Simulation summary

Sn2Ge2C (space group Cm) by DFT-PBE -> cell parameter a 13.09 Å, b lattice parameter 3.948 Å, c-axis length 9.984 Å, calculated density 5.798 g cm⁻³, mean nearest-neighbour (NN) spacing 2.288 Å, β angle of the conventional unit cell 118.8 degrees
MgCdSSe (space group Pmm2), -1% uniaxial strain along [010] by DFT-PBEsol -> cell parameter a 4.166 Å, b lattice parameter 4.126 Å, c-axis length 17.66 Å, calculated density 4.066 g cm⁻³, mean nearest-neighbour (NN) spacing 2.516 Å, shortest Mg–neighbor distance in the first coordination shell 2.459 Å
InAuSSe (space group R3m), pressure: 2 GPa by DFT-PBE -> cell parameter a 3.917 Å, c-axis length 18.86 Å, calculated density 8.406 g cm⁻³, mean nearest-neighbour (NN) spacing 2.725 Å, shortest In–neighbor distance in the first coordination shell 2.724 Å, first-shell In bond distance (max.) 2.831 Å
Al5Sc2BN8 (space group P3m1) by DFT-PBE -> cell parameter a 3.168 Å, c-axis length 20.34 Å, calculated density 3.265 g cm⁻³, mean nearest-neighbour (NN) spacing 1.866 Å
Bi2Sb2S3Se3 (space group R3m), at 1 GPa by PBE+D3(BJ) -> cell parameter a 3.996 Å, c-axis length 54.76 Å, calculated density 6.543 g cm⁻³, mean nearest-neighbour (NN) spacing 2.777 Å
gamma-MoC (space group P-6m2) by DFT-PBE -> cell parameter a 2.917 Å, c-axis length 2.828 Å, calculated density 8.605 g cm⁻³, mean nearest-neighbour (NN) spacing 2.199 Å, shortest C–neighbor distance in the first coordination shell 2.199 Å, first-shell C bond distance (max.) 2.199 Å [experiment: a = 2.898, c = 2.809 Å (γ, x-ray diffraction), density 8.65 g/cm³ (γ, hexagonal)]
sinoite (disilicon dinitride oxide) by DFT-PBEsol -> cell parameter a 8.921 Å, b lattice parameter 5.518 Å, c-axis length 4.865 Å, calculated density 2.779 g cm⁻³, mean nearest-neighbour (NN) spacing 1.669 Å, shortest Si–neighbor distance in the first coordination shell 1.631 Å [experiment: a = 8.872, b = 5.492, c = 4.849 Å (diffraction, on the paper's own axes), density 2.8 g/cm³ (theoretical (fully dense) density)]
MnBaAsCl (space group Cm), +1.2% (001) biaxial strain by rev-vdW-DF2 -> cell parameter a 7.540 Å, b lattice parameter 4.451 Å, c-axis length 6.978 Å, calculated density 4.292 g cm⁻³, mean nearest-neighbour (NN) spacing 2.661 Å, shortest As–neighbor distance in the first coordination shell 2.578 Å